At the DFT (PBE) level, Fe4O5 [Cmcm, no. 63] shows a K_0 of 174 GPa. Experiment gives Fe4O5 (Cmcm) a bulk modulus of 185.7 GPa (high-pressure Fe4O5, X-ray diffraction under compression).
At the r2SCAN meta-GGA level, MgB4 [Pnma] shows a crystal cohesive energy of 5.45 eV per atom.
At the optB88-vdW level, Pb2NbO2(SeO3)2Cl [P21] shows a calculated electronic band gap of 2.4 eV. In the lab, Pb2NbO2(SeO3)2Cl (monoclinic) shows a band gap of 3.67 eV.
At the DFT (PBE) level, BaSm2ZnO5 [Pnma, no. 62] shows a high-frequency dielectric constant of 4.65.